* LiNa2Cs3Sb2 in P63/mmc, hexagonal: r2SCAN magnetic moment 0.0 μB per atom
* Ga3I2Br in Cm: r2SCAN+rVV10 formation energy -0.5 eV per atom
* BiSI in P4/nmm: HSE06 calculated band gap 0.8 eV; vs measured: BiSI (Pnma): band gap = 1.59 eV
* Y4BCF in R-3m, rhombohedral: r2SCAN spin polarisation of the current, negative for the minority spin 0.0 %, lowest plasma frequency of any direction 0.20 eV, highest plasma frequency of any direction 2.14 eV, resistivity times mean free path 49.4 10⁻¹⁶ Ω m², resistivity times mean free path, along the best axis 33.2 10⁻¹⁶ Ω m², root-mean-square Fermi velocity 2.80 10⁵ m/s
* HfMg2C2 in P-3m1, trigonal: r2SCAN+rVV10 density 6.46 g/cm³, energy above competing phases 285 meV/atom, cohesive energy 5.31 eV/atom
* BeBaSiO4 in Cm, monoclinic: r2SCAN largest coupling of a longitudinal thickness vibration 3.5 %, largest longitudinal piezoelectric stress coefficient 0.76 C/m², hydrostatic piezoelectric coefficient 3.3 pC/N
* BiO2 in C2/c, monoclinic: r2SCAN+rVV10 volume 14 Å³ per atom; vs measured: volume = 13.98 Å³/atom (diffraction)
* IrGe in Pnma, orthorhombic: r2SCAN magnetic moment 0.0 μB per atom
* KSn2Se4 in Cm: DD-RSH-CAM with spin-orbit coupling calculated excess of the least direct gap over the band gap by DD-RSH-CAM 0.20 eV
* BaCuScSe3 in Cmcm: r2SCAN calculated Kane energy of the transition across the least direct gap 0.02 eV
* CaN4 in P4/mbm, tetragonal: r2SCAN volume 13 Å³ per atom
* CuI in Fm-3m: r2SCAN+rVV10 formation energy 0.0 eV per atom; vs measured: CuI (F-43m): formation enthalpy = -67.8 kJ/mol (298.15 K)